{"formula": "Nd6ThSe8", "sg": "Fm-3m", "xc": "r²SCAN", "remark": "4f levels left out", "calculated band gap Eg [eV]": 0.00}
{"formula": "Zn4S3Cl2", "sg": "I-4m2, tetragonal", "xc": "r2SCAN+rVV10", "ρ_calc [g/cm^3]": 3.79, "energy relative to competing phases [meV/atom]": 4, "cohesive energy Ec [eV atom⁻¹]": 3.18}
{"formula": "ScOF", "sg": "P42/m, tetragonal", "xc": "r2SCAN+rVV10", "weighted surface energy of the Wulff shape [J/m2]": 0.89, "Wulff area ratio A_{hkl}/A_total for the dominant form [%]": 55, "flatness of the Wulff construction": 1, "particle elongation (Gibbs–Wulff construction)": 1.98, "ECS sphericity": 0.84, "nanoparticle formation energy (size 5 nm) [eV atom⁻¹]": -3.963}
{"formula": "V2O5", "sg": "Pmmn, orthorhombic", "xc": "HSE", "net magnetization [μB per atom]": 0.00}
{"formula": "Ca5Cd2O7", "sg": "R-3m, rhombohedral", "xc": "r2SCAN+rVV10", "elastic shear modulus [GPa]": 70, "modulus of elasticity in tension [GPa]": 178}
{"formula": "HgZn5O6", "sg": "P31m", "xc": "r2SCAN+rVV10", "elastic shear modulus [GPa]": 31, "modulus of elasticity in tension [GPa]": 87}
{"formula": "BaPbCo2Fe2F12", "sg": "Cc", "xc": "HSE", "volume per atom [Å³/atom]": 15.3}
{"formula": "Ca10VO4(PO4)5F2", "sg": "Pm", "xc": "r²SCAN", "volume per atom [Å³/atom]": 12.6}
{"formula": "La4C3", "sg": "I-43d, cubic", "xc": "r2SCAN+rVV10", "volume per atom [Å³/atom]": 21.4}
{"formula": "Mg3Rh2Pd2Pb", "sg": "P4/mmm", "case": "(111) surface", "xc": "r²SCAN", "surface formation energy [J/m2]": 1.14}
{"formula": "Ga2Al4O9", "sg": "C2/m, monoclinic", "xc": "HSE", "calculated Eg^dir [eV]": 5.65, "calculated band gap with SOC [eV]": 5.55, "ρ_calc [g/cm^3]": 4.48, "energy relative to competing phases [meV/atom]": 9}
{"formula": "Cs2SrF4", "sg": "I4/mmm, tetragonal", "xc": "r2SCAN+rVV10", "net magnetization [μB per atom]": 0.00}
{"formula": "TiW2N4", "sg": "Pnnm", "xc": "r²SCAN", "incompressibility [GPa]": 282}
{"formula": "Ti2NbC2", "sg": "C2/c", "case": "(10-1) surface", "xc": "r²SCAN", "surface formation energy [J/m2]": 2.02}
{"formula": "Sc2SbSe2", "sg": "R-3m, rhombohedral", "xc": "r2SCAN+rVV10", "formation enthalpy [eV atom⁻¹]": -1.43}
{"formula": "Cs2NdCl5", "sg": "Pnma, orthorhombic", "xc": "HSE", "remark": "4f levels left out", "calculated Eg^dir [eV]": 5.90}
{"formula": "W3Te3Se2S", "sg": "Pnnm, orthorhombic", "xc": "HSE", "calculated Eg^dir [eV]": 1.31, "calculated band gap with SOC [eV]": 1.15}
{"formula": "Sb2SiO5", "sg": "Cmc21, orthorhombic", "xc": "r2SCAN+rVV10", "stabilisation energy of the self-trapped hole relative to the delocalised hole [eV]": 0.43, "position of the hole polaron level relative to the valence band edge [eV]": 1.50}
{"formula": "Cu3P4S3I3", "sg": "Pnma", "xc": "r²SCAN", "electronic contribution to the dielectric constant from r2SCAN": 5.82}
{"formula": "WO3", "sg": "P21/c", "case": "(110) surface", "xc": "r2SCAN+U+rVV10", "surface formation energy [J/m2]": 0.78}
{"formula": "Nb3C2O2", "sg": "P-3m1", "xc": "r²SCAN", "formation enthalpy [eV atom⁻¹]": -1.36}
{"formula": "CsIn4As3Se2", "sg": "C2/c, monoclinic", "xc": "r2SCAN+rVV10", "ρ_calc [g/cm^3]": 5.18, "energy relative to competing phases [meV/atom]": 28, "cohesive energy Ec [eV atom⁻¹]": 3.25}
{"formula": "Sr8O7(O2)", "sg": "C2/c, monoclinic", "case": "(111) facet", "xc": "r²SCAN", "surface formation energy [J/m2]": 0.56}
{"formula": "SiC", "sg": "P63, hexagonal", "xc": "GW (G₀W₀@r2SCAN)", "calculated band gap Eg [eV]": 3.72, "experimental value": "SiC (4H polytype, P63mc): band gap = 3.26 eV"}
{"formula": "LiReO4", "sg": "P3121, trigonal", "xc": "r²SCAN", "ρ_calc [g/cm^3]": 4.20, "energy relative to competing phases [meV/atom]": 14, "cohesive energy Ec [eV atom⁻¹]": 5.40, "experimental value": "LiReO4 (phase not stated): density = 4.61 g/cm³"}
{"formula": "Pd3Ti2Ta2O12", "sg": "C2/m, monoclinic", "xc": "r2SCAN+U", "remark": "the crystal is unstable", "O2 release energy [eV per molecule]": 1.16}
{"formula": "GdBi5MnGe5Te15", "sg": "Cm", "case": "(001) surface", "xc": "r2SCAN+rVV10", "surface formation energy [J/m2]": 0.15}
{"formula": "TaRe", "sg": "Pm-3m", "case": "(211) surface", "xc": "r²SCAN", "vacuum work function [eV]": 4.11}
{"formula": "PtSi15O32", "sg": "C2/m, monoclinic", "xc": "GGA-PBEsol", "ρ_calc [g/cm^3]": 4.85, "energy relative to competing phases [meV/atom]": 86}
{"formula": "Cs2C13As3", "sg": "P-3, trigonal", "xc": "r2SCAN+rVV10", "calculated band gap Eg [eV]": 0.00}
{"formula": "ZnSO4", "sg": "Cmcm, orthorhombic", "xc": "HSE", "volume per atom [Å³/atom]": 11.4, "experimental value": "ZnSO4 (Pnma): volume = 11.48 Å³/atom (diffraction)"}
{"formula": "CmBN2", "sg": "R-3c, rhombohedral", "xc": "r²SCAN", "incompressibility [GPa]": 157}